Calculated properties

[PBEsol] NiCu9 (P-6m2): electronic DOS in a window of about ±0.2 eV centered on the Fermi energy = 0.406 states/eV per atom, max. atomic spin moment m_s = 0.104 μ_B, spin polarization near E_F = -6.96 %
[MS2] ordered Ga0.5In0.5Sb (P3m1, trigonal): atomic volume = 31 Å^3/atom
[PBE] PbCaSn2O6 (lead calcium tin oxide) (P4/mmm, tetragonal), keeping the PbCaTi2O6 lattice: average distance from each atom to its closest neighbor = 2.117 Å, ⟨d_NN⟩ (Sn site, 6-fold coordination) = 1.963 Å
[r2SCAN] WMoN2 (P-3m1), +3% biaxial strain in the (11-20) plane (remark: doubtful): strain energy = 40.44 meV/atom
[MACE-MPA-0 (machine-learned potential)] intermetallic Au5Ga (R32, rhombohedral), biaxial ε_∥ = +1%, (11-20) plane: atomic volume = 18 Å^3/atom
[PBE] NiGeAs (F-43m): electronic DOS in a window of about ±0.2 eV centered on the Fermi energy = 0.573 states/eV per atom, average Fermi velocity = 6.184 10⁵ m/s, stiffness matrix element C11 = 149.4 GPa, stiffness matrix element C12 = 84.44 GPa, stiffness matrix element C44 = -6.52 GPa
[PBEsol] Ba2YTaF12 (barium yttrium tantalum fluoride) (C222, orthorhombic): unit-cell edge length a = 7.710 Å, b lattice parameter = 11.39 Å, lattice constant c = 5.583 Å, ρ_calc = 5.234 g/cm3, average distance from each atom to its closest neighbor = 2.135 Å, shortest center-to-vertex distance in the Ba coordination polyhedron = 2.611 Å
[PBEsol] NaCu3S2 (sodium copper sulfide) (C2/m, monoclinic): Debye temperature (elastic) = 252.7 K
[PBE] Ti3CN2 (P-3m1, trigonal), biaxial ε_∥ = -0.8%, (0001) plane: out-of-plane strain ε_⊥ for the (0001) orientation = 0.480 %
[PBEsol] SnS (tin sulfide), 2D form: IP = 4.5 eV
[PBEsol] ScTaSbP (P-6m2, hexagonal), [0001] axis strained uniaxially by -1.2%: unit-cell edge length a = 3.742 Å, lattice constant c = 25.75 Å, ρ_calc = 8.055 g/cm3, average distance from each atom to its closest neighbor = 2.608 Å, shortest center-to-vertex distance in the Sc coordination polyhedron = 2.583 Å, distance from scandium to the furthest atom in its first coordination sphere = 2.591 Å
[PET-MAD-S 1.6 (machine-learned potential)] Sc2Zn2CP2 (P-6m2, hexagonal), biaxial ε_∥ = -2.4%, (0001) plane: strain energy = 14.20 meV/atom, mean biaxial stress (tension positive) = -5.880 GPa
[PET-OMAD-S (machine-learned potential)] SnGe3S4 (Cm): Voigt–Reuss–Hill shear modulus = 22.95 GPa, Young's modulus (Voigt–Reuss–Hill average) = 55.83 GPa
[PBE] face-centered cubic Mg: atomic volume = 23 Å^3/atom; vs measured: Mg (P63/mmc): volume = 23.24 Å³/atom (diffraction)
[HSE06] TiO2 (titanium oxide) (P42/nmc, tetragonal): theoretical smallest direct gap = 4.048 eV; vs measured: TiO2 (anatase, I41/amd): smallest direct gap = 3.5 eV
[PBE] ordered Mg0.125Zn0.875O (Pm, monoclinic): formation energy per atom = -1.6 eV per atom